Computed values

Calculations on bismoclite (bismuth oxychloride) with PET-OMat-S+D3(BJ) (machine-learned potential) (remark: without LO-TO splitting) yield a highest phonon wavenumber at q = 0 (without LO–TO splitting) of 483 cm⁻¹.
With GGA-PBEsol, we obtain for intermetallic RhCo<sub>5</sub>Al<sub>6</sub> (No. 123) a formation enthalpy of -0.7 eV atom⁻¹.
With PBE0+D3(BJ)-ATM, we obtain for SnSi4C5 (R3m) a calculated direct gap E<sub>g</sub>,dir of 4.315 eV.
With PET-OMat-S (machine-learned potential), we obtain for SiGe (No. 187) (biaxial ε<sub>∥</sub> = -0.5%, (10-10) plane) (remark: without LO-TO splitting) a highest phonon wavenumber at q = 0 (without LO–TO splitting) of 453 cm⁻¹. In the lab, Si0.5Ge0.5 (diamond-type random alloy, Fd-3m) shows a highest zone-centre phonon of 490 cm⁻¹ (film, 300 K, Raman scattering).
With CHGNet 0.3.0 (machine-learned potential), we obtain for SiSn (No. 186) an average volume per atom of 28 A^3/atom.
With DFT-LDA, we obtain for In5P2As3 (Imm2) (-0.75% biaxial strain in the (010) plane) an average volume per atom of 26 A^3/atom.
With PBE+D3(BJ), we obtain for zirconium titanium tin sulfide (ZrTi<sub>2</sub>SnS<sub>8</sub>) (No. 12) (+3% axial strain along [100] at fixed cross-section) an average nearest-neighbor distance ⟨d<sub>NN</sub>⟩ of 2.492 angstrom, a min. Zr–1NN distance of 2.534 angstrom and a longest Zr–neighbour distance in the first coordination sphere of 2.573 angstrom.
With SevenNet-l3i5 (machine-learned potential), we obtain for copper gallium sulfide (CuGaS<sub>2</sub>) (No. 156) a formation enthalpy of -0.5 eV atom⁻¹.